First-principles data

At the GGA-PBE level, a Fe atom occupying a Ni lattice site in Ni$_2$Co$_3$Si$_{10}$ (P-1, No. 2) (1 in 4) shows a D(E) averaged from about 0.4 eV below to about 0.4 eV above E$_F$ of 0.282 states/eV per atom. At the SCAN level, ScSbSe$_2$Te (R3m, No. 160) (remark: doubtful) shows an electron effective mass m* of 0.51 m_0. Experimentally, WS2 (single layer, P63/mmc) has a hole mass of 0.4 m_e (monolayer, film, 110 K, ARPES). According to optB88-vdW, WS$_2$ (tungsten(IV) sulfide) (P6$_3$/mmc, No. 194) has a direction-averaged hole mass m$_h$ (harmonic mean) of 0.691 m_0. At the GGA-PBE level, α-gallium sesquioxide(0001) surface (R-3c, No. 167) (6.7 Å film) shows an E$_{vac}$ − E$_{VBM}$ of 7.3 eV. At the GGA-PBEsol level, an In atom occupying a Ge lattice site in Sn$_2$GeSiO$_8$ (Cmmm, No. 65) (1 in 4) shows an energy of substitution of 1.8 eV. According to GGA-PBEsol, an Al atom occupying a Zn lattice site (site 3 of 3) in Zn$_3$CdTe$_4$ (Pm, No. 6) (8.33% Al) has a computed max. energy gap near E$_F$ of 0.913 eV and a computed energy gap between occupied and unoccupied states of 0.000 eV. According to PBE0@PBE, an atomically thin sheet of GaIn$_3$Se$_4$ (Pm, No. 6) (1 layer) (remark: doubtful) has an E$_{vac}$ − E$_{CBM}$ of 3.8 eV. At the GGA-PBE level, GaCuBaP$_2$(100) surface (I-4m2, No. 119) (7.9 Å film) shows an average distance from each atom to its closest neighbor of 2.519 Å, a height difference between the highest and lowest nuclei in the film of 8.841 Å and a minimum atomic pair distance r$_{min}$ of 2.241 Å. At the GGA-PBEsol level, CoPd2Ni (R3m) shows an average volume per atom of 13 Å³/atom. At the GGA-PBE level, Cd substituting for In in InGaAsSb (R3m) (1 in 7) shows an energy of substitution of 0.5 eV. At the MACE-MPA-0 (machine-learned potential) level, the neutral As vacancy in SbAs (antimony arsenide) (R3m, No. 160) (32-atom cell, As-rich) shows a ΔE$_f$ of 1.2 eV. At the GGA-PBE level, CdPbSSe(11-20) surface (R3m, No. 160) (4.1 Å film) shows a surface energy γ of 0.1 J m⁻². According to r²SCAN, a sheet of InI (Cmcm) (1 layer) has an E$_{vac}$ − E$_{CBM}$ of 2.5 eV. According to revPBE, L12 Ag$_3$Mg(111) surface (9.4 Å film) (remark: doubtful) has a D(E) averaged from about 0.2 eV below to about 0.2 eV above E$_F$ of 0.479 states/eV per atom. According to GGA-PBE, Ni$_2$FeMn(100) surface (I-4m2, No. 119) (7.1 Å film) has a surface energy γ of 2.1 J m⁻². According to HSE06@PBE, the (010) surface of GaAlNP (Cm) (8.7 Å film) has a computed minimum direct energy gap of 1.656 eV. At the GGA-PBE level, an Ag atom occupying a Cu lattice site in CuGaTe$_2$ (copper gallium ditelluride) (R-3m, No. 166) (1 in 7) shows an energy of substitution of -0.1 eV. At the GGA-PBE level, MoZrSi(110) surface (Fmmm, No. 69) (6.6 Å film) shows an E$_{vac}$ − E$_F$ of 3.8 eV. According to GGA-PBE, the neutral Ru vacancy (next to 8 Al and 2 Co) in Al$_8$CuCoRu$_2$ (P4/mmm, No. 123) (24-atom cell, from the pure elements) has a ΔE$_f$ of 2.5 eV. At the PET-OMat-S (machine-learned potential) level, ZnBe$_3$S$_2$Se$_2$ (R3m, No. 160) shows a formation enthalpy of -0.8 eV atom⁻¹. At the DFT-LDA level, the (001) surface plane of Ta$_3$N$_5$ (tritantalum pentanitride) (Cmcm, No. 63) (15.4 Å film) (remark: doubtful: it includes the strain energy of another functional's geometry) shows a surface energy γ of 2.2 J m⁻². At the WC level, Fe5Co4Ni (P4/mmm) shows a D(E) averaged from about 0.2 eV below to about 0.2 eV above E$_F$ of 0.923 states/eV per atom, a spin polarization P close to the Fermi level of -69.26 % and a highest spin magnetic moment among all atomic sites of 2.797 μ_B. According to MACE-MPA-0 (machine-learned potential), a neutral Rh antisite on the Sc site in CsCl-type RhSc (32-atom cell, Rh-rich) has a ΔE$_f$ of 0.0 eV. At the GGA-PBEsol level, TaNSe(001) surface (P2$_1$/c, No. 14) (11.2 Å film) shows an E$_{vac}$ − E$_{CBM}$ of 5.4 eV.